| crystal | symmetry | case | expt. | theory | remark | result |
|---|---|---|---|---|---|---|
| ordered Mg₀.₃₇₅Cd₀.₁₂₅Zn₀.₅S | P3m1, no. 156 | silver-for-magnesium substitution (site 1 of 3), 1 of 9 replaced | - | DFT (r2SCAN) | doubtful: the moment doesn't fit the electron count, so bands are partly filled on this k-mesh | total magnetic moment per cell 0.630 μB; maximum spin magnetic moment on a single atom 0.133 μB |
| ordered ZrS₀.₅Se₀.₅Te | Pm, no. 6 | two-dimensional crystal, number of layers: 4 | - | DFT (LDA) | - | work function φ 5.10 eV |
| bcc Mo | - | substitutional palladium atom, 1 of 32 replaced | - | OFR2 | doubtful | electronic density of states near the Fermi level (within about 0.4 eV) 0.690 states/eV per atom |
| Mg3PdCu | Cmcm | neutral Mg-on-Cu antisite, 30-atom cell | - | DFT (r2SCAN) | - | electronic density of states near the Fermi level (within about 0.4 eV) 0.307 states/eV per atom |
| ordered In₀.₂Al₀.₈P₀.₂As₀.₈ | Cm, no. 8 | - | - | hybrid DFT (HSE06) | - | cell volume per atom 23.4 Å³ per atom |
| 15R-SiC | - | zinc-for-silicon substitution (site 3 of 5), 1 of 35 replaced | - | DFT (r2SCAN) | - | unit-cell parameter a 3.086 angstrom; c 37.84 angstrom; average nearest-neighbor distance at the 4-coordinate dopant site 2.046 angstrom; atomic volume change ΔΩ/Ω0 0.680 % |
| 4H-GeC | P6₃mc, no. 186 | neutral germanium-on-carbon antisite defect (site 1 of 2), 32-atom supercell | - | GW (G0W0 from r2SCAN) | - | calculated largest energy gap near the Fermi level 1.762 eV; calculated highest occupied to lowest unoccupied eigenvalue gap 1.762 eV |
| CrFe₂Pd₈ | C2/m, no. 12 | (100) slab, 13.2 Å thick | - | HISS | not the ground state; doubtful: it includes the strain energy of another functional's geometry | surface energy 1.57 J/m2 |
| W₂RhCo | I4/mmm, no. 139 | aluminum-for-cobalt substitution, 1 of 8 replaced | - | HSEsol | - | electronic density of states near the Fermi level (within about 0.4 eV) 0.395 states/eV per atom |
| rock-salt InSe | Fm-3m, no. 225 | lithium-for-indium substitution, 1 of 16 replaced | - | hybrid DFT (HSE06) | doubtful: it includes the strain energy of another functional's geometry | substitutional energy -1.75 eV |
| Mg₄La₂PtAg | Amm2, no. 38 | (010) slab, 8.8 Å thick | - | DFT (r2SCAN) | - | mean nearest-neighbor separation 2.790 angstrom; height difference between the highest and lowest nuclei in the film 6.718 angstrom; minimum distance between any two atoms 2.669 angstrom |
| Mg₂Hg₃Zn₂SbTe₆ | P1, no. 1 | middle impurity pair | - | hybrid DFT (HSE06) | doubtful: the cells may differ in a second way, such as a distortion that only some of them made, so their differences needn't come from the stated change | calculated largest energy gap near the Fermi level 0.826 eV |
| V₃Rh₅ | Amm2, no. 38 | neutral vacancy on the rhodium sublattice (site 2 of 3), Rh-rich case, periodic cell with 32 atoms | - | DFT (r2SCAN) | doubtful: the cells may be in different spin or electronic states, so their differences needn't come from the stated change | formation energy 2.14 eV |
| Fe₃PtNi₂ | P4/mmm, no. 123 | - | - | DFT (PBEsol) | - | elastic constant C13 167.7 GPa; elastic constant C33 316.1 GPa; elastic constant C44 137.0 GPa; maximum spin magnetic moment on a single atom 2.710 μB; Poisson's ratio (Hill) 0.291; polycrystalline longitudinal sound velocity 5.671 km s⁻¹ |
| Sr₂Ta₅O₉ | P4/mmm, no. 123 | neutral vacancy on the tantalum sublattice (6-fold site), 32-atom simulation cell, with respect to the elemental phases | - | DFT (PBEsol) | - | formation energy 4.73 eV |
| Lu₂Ge₂O₇ | C2/m, no. 12 | (110) slab, 5.4 Å thick | - | hybrid DFT (HSE06) | - | calculated lowest direct bandgap 5.030 eV |
| Mg₂AuAg | Fm-3m, no. 225 | palladium-for-gold substitution, 1 of 16 replaced | - | DFT (PBEsol) | doubtful | substitutional energy -0.12 eV |
| CdSe | - | (10-10) surface slab, roughly 11 angstroms thick | - | DFT (PBEsol) | - | unit-cell parameter a 4.308 angstrom; b-axis lattice constant 7.030 angstrom; mean nearest-neighbor separation 2.590 angstrom; thickness between the outermost atoms 9.237 angstrom |
| Li₃TaO₄ | P2/c, no. 13 | - | Li3TaO4 (alloy, Fm-3m): band gap 4.65 eV | DFT (LDA) | - | calculated largest energy gap near the Fermi level 4.394 eV; calculated highest occupied to lowest unoccupied eigenvalue gap 4.394 eV |
| Ti2Ga | I4/mmm | neutral Ga vacancy, 27-atom cell | - | r2SCAN+SOC | - | electronic density of states near the Fermi level (within about 0.4 eV) 0.642 states/eV per atom |
| Ca₃Cu₄ | R-3, no. 148 | neutral interstitial calcium, Cu-rich case, periodic cell with 28 atoms | - | DFT (PBEsol) | doubtful: the cell, or its vacuum, may be too small for this result | formation energy 0.33 eV |
| La6BiSe5 | C2/m | (010) surface, 13.0 Å film | - | hybrid DFT (HSE06) | doubtful: it includes the strain energy of another functional's geometry | surface energy 0.84 J/m2 |
| GaAl₄B₃N₈ | Cm, no. 8 | neutral interstitial nitrogen, 48-atom supercell | - | GW (G0W0 from r2SCAN) | - | calculated largest energy gap near the Fermi level 2.630 eV; calculated highest occupied to lowest unoccupied eigenvalue gap 2.510 eV |
| Sr₂Cu | I4/mcm, no. 140 | - | - | DFT (r2SCAN) | - | cell volume per atom 35.5 Å³ per atom |